At the MACE-MPA-0 (machine-learned potential) level, rhombohedral Pd6GeBi (R-3m, rhombohedral) shows a cell volume per atom of 17 Å^3/atom.

At the PBE level, tetragonal Pb2AlNbO6 (P4/mmm, tetragonal) shows a cell volume per atom of 13 Å^3/atom.

According to HSE06@PBE, monoclinic Si5Ge7 (Cm, monoclinic) (under 2 GPa) has a computed smallest direct gap of 0.783 eV.

According to PBE, tetragonal ScNbO4 (P-4m2, tetragonal) has a softest optical mode frequency at q = 0 (negative if unstable) of -147.6 1/cm.

At the LAK level, RuFe (Pm-3m) shows a DOS near EF (about ±0.2 eV) of 0.979 states/eV per atom, a mean magnitude of the group velocity on the Fermi surface of 2.959 10⁵ m/s, a spin polarization around the Fermi energy of 84.90 % and a highest spin moment of any atom of 3.222 μ_B.

At the Stillinger-Weber (force field) level, wurtzite ZnSe (P63mc) shows a modulus of rigidity (Hill average) of 27.08 GPa, a VRH Young's modulus of 71.01 GPa, an elastic modulus C11 of 100.5 GPa, an elastic modulus C12 of 45.31 GPa, an elastic modulus C13 of 42.39 GPa and an elastic modulus C33 of 103.1 GPa. Experimentally, ZnSe (F-43m) has a shear modulus of 29.1 GPa and a Young's modulus of 68.9 GPa (CVD material).

At the rigid-ion Morse (force field) level, tetragonal ZrGeO4 (P4/nbm, tetragonal) (remark: without LO-TO splitting) shows a maximum zone-center phonon frequency (no LO-TO splitting) of 942 1/cm. Experimentally, ZrGeO4 (I41/a) has a highest zone-centre phonon of 802 cm⁻¹ (powder, Raman spectroscopy).

According to MEAM (force field), L11 PtCu (R-3m) (+1% biaxial strain in the (0001) plane) has a cell volume per atom of 14 Å^3/atom.